Simulation summary

- monoclinic TiSn2S4Se2 [Cm]: PET-MAD-S 1.6+D3(BJ) (machine-learned potential) bulk modulus 35 GPa
- rhombohedral Ba2LaRuO6 [R-3], uniaxial strain ∥ [1-100]: +1.6%: r2SCAN meta-GGA maximum atom-resolved spin moment 2.099 Bohr magnetons, energy relative to the unstrained structure 0.902 meV per atom, uniaxial stress (tension positive) 1.623 GPa [lab value: unstrained Ba2LaRuO6 (P-1): ordered moment 1.96 μB (powder, for Ru, neutron diffraction)]
- tetragonal LaAu2ZnPb [P4/nmm]: DFT (PBEsol) density of states N(E) averaged over approximately EF ± 0.2 eV 0.304 states/eV per atom
- CaSeF [C2/m]: HSEsol+SOC volume 21 A^3/atom
- monoclinic Cu2SiSe3 [Cc], (100) plane strained biaxially by +4.5%, remaining dimensions unchanged: LC-ωPBE calculated band gap 5.7 eV
- hexagonal Ni7Pd2 [P-62m]: DFT (PBEsol) cell length a 6.923 Å, unit-cell edge length c 2.522 Å, mass density 9.896 g/cm³, mean NN distance 2.407 Å
- Cs2KSnOF5 [I4mm], -1.6% uniaxial strain along [110]: HSE06 hybrid DFT cell length a 6.531 Å, unit-cell edge length c 9.397 Å, mass density 4.430 g/cm³, mean NN distance 2.298 Å, minimum first-shell distance around Sn 1.897 Å, distance from tin to the furthest atom in its first coordination sphere 2.051 Å
- Ba2Ag2ZnO2S2 [I4/mmm]: r2SCAN meta-GGA conduction-band effective mass 0.21 m_0
- cubic BaSrAgSb [F-43m]: PET-MAD-S 1.6 (machine-learned potential) volume 34 A^3/atom
- hexagonal MoNi7 [P-6m2]: DFT (PBEsol) E_f 0.0 eV per atom
- HoLa2O4Cl [P4/mmm]: SCAN+rVV10 E_f -3.7 eV per atom
- HfAuF6 [Fm-3m]: DFT-LDA density of states N(E) averaged over approximately EF ± 0.2 eV 0.709 states/eV per atom